r2SCAN+rVV10 gives orthorhombic Nb2VS4 (Pmma) a largest atomic moment of 2.34 μB, a magnetisation of 0.00 T and a lead of parallel spins over the best other order of -79 meV per magnetic atom.
As measured, MgSiO3 (P21/c) has a volume of 10.61 Å³/atom (diffraction). r²SCAN gives clinoenstatite (magnesium metasilicate) (P21/c) a volume of 10.4 Å³ per atom.
r²SCAN predicts that orthorhombic La2PdSiO6 (Pnma) has a calculated least direct gap of 2.14 eV.
r2SCAN+rVV10 gives rhombohedral Ca2OCl2 (R-3m) a shear modulus of 16 GPa and a Young's modulus of 41 GPa.
r²SCAN gives a (100)-oriented surface of monoclinic HB3O5 (P21) a surface energy of 0.39 J/m².
r2SCAN+U predicts that monoclinic NiCo3F12 (C2/c) has a largest altermagnetic splitting of 0.18 eV, a mean altermagnetic splitting of 0.020 eV and a lead of the best altermagnetic order over the best other of 10.6 meV per magnetic atom.
r²SCAN gives tetragonal ordered TiFeCoSn0.5Ge0.5 (P-4m2) a formation energy of -0.29 eV per atom.
r2SCAN+rVV10 predicts that Zn3InBi3 (P3) has a formation energy of 0.01 eV per atom.
r²SCAN gives a (100)-oriented surface of cristobalite-type boron arsenate (I-4) an ionization potential of 9.03 eV.
r²SCAN predicts that garnet-type Ca3Ge3V2O12 has a density of 4.48 g/cm³, an energy above competing phases of -40 meV/atom and a cohesive energy of 5.68 eV/atom.
r²SCAN predicts that rhombohedral Zr3Ti2Mn3 (R-3m) has a formation energy of -0.07 eV per atom.
PBEsol+DMFT at 600 K predicts that cubic Hg2Ni2O7 (Fd-3m) (double counting: following, bands: pbesol, kelvin: 600) has a magnetic ions' share of the states at the poorer edge of the gap by DMFT, taken as 0 if there is no gap or a wide band sets it of 0.00 %.
r²SCAN gives triclinic BaAlO2(O2) (P-1) (remark: the magnetic order is undecided) a largest atomic moment of 0.30 μB, a magnetisation of 0.06 T and a lead of parallel spins over the best other order of -31 meV per magnetic atom.
r2SCAN+U gives tetragonal chromium niobate (I41md) (remark: not an altermagnet) a spin polarisation of a current along its best direction of 0.00 %, a largest altermagnetic splitting of 0.00 eV and a mean altermagnetic splitting of 0.000 eV.
r2SCAN+rVV10 gives BiVSiO6 (P21/c) a calculated band gap of 2.82 eV.
r²SCAN gives a (110)-oriented surface of cubic MgGa6GeAs8 (F-43m) a surface energy of 0.65 J/m².
PBEsol+DMFT at 600 K, paramagnetic gives MoOCl3 (P-421m) (double counting: following, bands: pbesol, kelvin: 600) a gap of the paramagnet by DMFT of 0.4 eV, a paramagnet's largest lasting local moment along one axis by DMFT of 0.88 μB and a largest instantaneous local moment along one axis by DMFT of 1.72 μB.
r2SCAN+U predicts that BaTi2O4 (Amm2) has a largest atomic moment of 0.62 μB, a magnetisation of 0.00 T, a size of the spin polarisation at Fermi level of 0.00 % and a lead of parallel spins over the best other order of -18 meV per magnetic atom.
r²SCAN gives monoclinic Ag2NbO3 (C2/m) a density of 6.54 g/cm³, an energy above competing phases of 66 meV/atom, a cohesive energy of 5.13 eV/atom and a states at Fermi level of 0.06 per eV per atom.
r²SCAN predicts that tetragonal Y2RuO5 (P42/m) has a formation energy of -2.84 eV per atom.
r2SCAN+rVV10 predicts that Pt2TeSe4 (P-1) (no spin) has a density of 8.16 g/cm³ and a cohesive energy of 4.00 eV/atom.
HSE06 gives orthorhombic KTlBr4 (Pnna) a formation energy of -1.06 eV per atom.
r²SCAN predicts that tetragonal Mn2Ti5N8 (I4/mmm) has a volume of 9.8 Å³ per atom.
r²SCAN predicts that tetragonal Ta3Mo3C (P4/nmm) (spin-restricted) has a density of 13.35 g/cm³, a cohesive energy of 7.24 eV/atom and a states at Fermi level of 0.444 per eV per atom.
r2SCAN+rVV10 gives triclinic Ag5S3 (P-1) a volume of 19.5 Å³ per atom.
HSE06 gives orthorhombic LaTa2NbN6 (Pnma) a net magnetic moment of 0.00 μB per atom.
HSE06 gives monoclinic Zr3Pt4Sb4 (Pc) a calculated least direct gap of 1.22 eV.
r2SCAN+rVV10 gives monoclinic In2SnO5 (Cc) a volume of 12.8 Å³ per atom.
r2SCAN+rVV10 gives monoclinic FeGeTe3 (C2/m) a net magnetic moment of 0.00 μB per atom.
r2SCAN+rVV10 predicts that monoclinic Ga2SnO3 (P2/m) has a volume of 14.5 Å³ per atom.
r²SCAN predicts that a (010)-oriented surface of monoclinic Lu3MgZrN5 (Cm) has a surface energy of 2.64 J/m².
r2SCAN+U predicts that Ni2Ga2O5 (C2/m) has a formation energy of -1.75 eV per atom.